Cd2(C4O4)(OH)2 (Pbca): calculated and measured properties

Volume
- experiment: 11.34 Å³/atom (291 K, diffraction)
- calculated, r²SCAN+rVV10: 11.21 Å³/atom